DFT results

compound; space group; system; functional; mean atomic volume [Å3/atom]; measured
tetragonal intermetallic RhCo2Ni9; #123; -; MACE-MPA-0 (machine-learned potential); 11.3; -
rhombohedral titanium diselenide (TiSe2); #166; biaxially strained by +2.4% in the (0001) plane; rev-vdW-DF2; 23.1; unstrained TiSe2 (P-3m1): volume = 21.80 Å³/atom (diffraction)
post-perovskite magnesium metasilicate; -; -; SevenNet-0 (machine-learned potential); 8.4; MgSiO3 (Pbca): volume = 10.41 Å³/atom (diffraction)
tetragonal Lu5SbBi4; #87; -; r2SCAN meta-GGA; 29.5; -
rhombohedral intermetallic Cd6Ni; #148; -; DFT-LDA; 17.9; -
tetragonal dicobalt boride (Co2B); #140; -; BLYP; 9.1; volume = 8.85 Å³/atom (diffraction)
Pd2NiSi4; C2/m; -0.8% uniaxial strain along [100]; r2SCAN meta-GGA; 14.8; -
monoclinic intermetallic PdAu2; #12; -; EAM (force field); 16.2; -
cubic potassium barium antimonide (KBaSb); #216; -; SOGGA; 44.6; -
nickeline (nickel arsenide); #194; -; DFT-LDA; 13.6; volume = 14.07 Å³/atom (diffraction)
Ba2AgSbO6; I4/m; +2.4% uniaxial strain along [001]; HSE06 hybrid DFT; 14.7; -
orthorhombic intermetallic Hf2TiMo9; #71; -; DFT (PBEsol); 16.0; -
monoclinic C5H5FIN; #11; -; r2SCAN+D3(BJ); 13.5; -
SnPb4S2Te3; I4mm; +0.8% biaxial strain in the (001) plane; HSE06 hybrid DFT; 31.8; -
Na2ScBiSe2S2; P2/m; +1.5% biaxial strain in the (001) plane; DFT (PBEsol); 23.5; -
tetragonal silver (Ag); #139; -; EAM (force field); 17.6; Ag (Fm-3m): volume = 17.05 Å³/atom (293 K, diffraction)
NiAs-type beryllium telluride; -; -; GFN1-xTB (tight binding); 17.8; -
Pd7PbP2; I4/mmm; +2.4% biaxial strain in the (001) plane; r2SCAN meta-GGA; 16.4; -
orthorhombic copper platinum oxide (CuPtO3); #65; -; DFT (PBEsol); 10.7; -
orthorhombic cesium thallium copper fluoride (CsTlCu2F4); #23; -; HSE06 hybrid DFT; 21.6; -
SiCl3; R-3; -1.6% biaxial strain in the (0001) plane; r2SCAN+D3(BJ); 27.5; -
rhombohedral intermetallic Ta2W3Nb2; #166; -; r2SCAN meta-GGA; 16.9; -
MnCo2Ge; Fm-3m; -1.6% biaxial strain in the (001) plane; PET-OMat-S (machine-learned potential); 11.6; -
tetragonal intermetallic La2Ir4GaSn3; #115; -; DFT (PBEsol); 20.8; -